- Pt3Al [Pm-3m], -0.8% biaxial strain in the (110) plane: PBEsol theoretical E_gap 0.00 eV
- MoW3S8 [#25]: HSE06+D3(BJ) theoretical E_gap 1.24 eV; vs experiment: Mo0.25W0.75S2 (alloy, P63/mmc): optical gap 1.9 eV (1 layer, reflectance contrast at room temperature)
- Bi2Ca4O [#139]: evGW0@r²SCAN theoretical E_gap 1.98 eV
- Ag3Sc2 [#139], under 10 GPa: HSE06 theoretical E_gap 0.00 eV
- CsScGeBr6 [P312], +1.5% shear strain between [11-20] and [0001]: r2SCAN theoretical E_gap 3.03 eV
- NbN [#109], +2.4% (001) biaxial strain: HSE06 theoretical E_gap 0.95 eV; vs experiment: unstrained NbN (phase not stated): band gap 0 eV (a metal, no gap)
- NbWMo4 [Cmmm]: optB86b-vdW theoretical E_gap 0.00 eV
- SnMg2O4 [#36]: HSE06 theoretical E_gap 4.29 eV
- Ga2AlNAs2 [P3m1], on the lattice of In2AlNAs2: HSE06 theoretical E_gap 0.00 eV
- AlPTe3Se [P1]: r²SCANh theoretical E_gap 1.12 eV
- PbSiS4 [#82]: HSE06 theoretical E_gap 1.87 eV
- CuPt-ordered Ga2PAs [R3m], +0.5% biaxial strain in the (0001) plane: r2SCAN theoretical E_gap 1.39 eV; vs experiment: unstrained Ga2PAs (alloy, F-43m): band gap 2.0 eV (300 K)
- SrLuAgSe3 [Cmcm]: PBE0 theoretical E_gap 2.84 eV
- MgZr3 [#47], fixed Zr3Zn cell: HISS theoretical E_gap 0.00 eV
- AuAgBr2Cl2 [#2]: HSE06+D3(BJ) theoretical E_gap 1.45 eV
- SbOBr [#129]: OFR2 theoretical E_gap 1.52 eV
- SnAg7 [#225], +1.5% (111) biaxial strain: N12 theoretical E_gap 0.00 eV
- AlInAg2Se4 [#82]: rSCAN theoretical E_gap 1.01 eV
- SnCu2SiS4 [#121]: HISS theoretical E_gap 1.44 eV
- Ag2SrS2 [#141]: M08-SO theoretical E_gap 4.85 eV
- vacancy-ordered double perovskite HfCs2I6: PBEsol theoretical E_gap 2.02 eV
- Mo2Ta3 [#166]: HSE06 theoretical E_gap 0.00 eV
- PdCs2ClBr3 [#38]: HSE06 theoretical E_gap 2.91 eV
- BaP [#12]: LDA theoretical E_gap 0.00 eV